We ran WC on hexagonal C2 Si1 Ti3 (P6₃/mmc, No. 194) and found that its density of states within about 0.4 eV of the Fermi level is 0.307 states/eV per atom.

When InAlSb2 (P-4m2) (+1.6% biaxial strain in the (001) plane) is calculated with LDA (VWN), the calculated smallest direct gap is 0.160 eV.

When Zn4As2IBr (I-4) is calculated with TASK, the mean electron effective mass is 0.19 m_e.

When rhombohedral Cd2 Fe3 Si1 (R3̄m, No. 166) is calculated with SevenNet-0 (machine-learned potential), the volume is 14.5 Å³/atom.

When trigonal Hf1 S1 Se7 Sn3 (P3m1, No. 156) is calculated with rVV10, the formation energy is -0.56 eV/atom.

We ran HSE06 hybrid DFT on Zn2HfO4 (C2/m) and found that its lattice constant a is 11.18 Å, its lattice constant b is 3.258 Å, its lattice constant c is 5.184 Å, its density is 6.858 g/cm³, its mean distance to the nearest neighbour is 1.950 Å and its β of the conventional cell is 106.9 °.

When Nb5MoCN5 (P3m1) is calculated with HSE06 hybrid DFT (remark: doubtful: it includes the strain energy of another functional's geometry), the formation energy is -0.96 eV/atom.

When hexagonal Ag1 Al1 Cu1 (P6̄m2, No. 187) is calculated with DFT (PBEsol) (remark: without LO-TO splitting), the highest zone-center phonon frequency is 297 cm-1.

We ran HSE12 on Al5As4Sb (I-4m2) and found that its calculated band gap is 1.98 eV.

When Nb4Mo3Ni (Pmmm) is calculated with PBEsol+DMFT, the calculated band gap is 0.00 eV.

When monoclinic P1 Sr1 (C2/m, No. 12) is calculated with HISS, the volume is 31.8 Å³/atom. In experiments on P1 Sr1 (P-62m), the volume is 28.14 Å³/atom (diffraction).

We ran DFT (PBEsol) on monoclinic Cd4 S1 Se3 Te2 Zn2 (C2, No. 5) (remark: without LO-TO splitting) and found that its highest zone-center phonon frequency is 263 cm-1.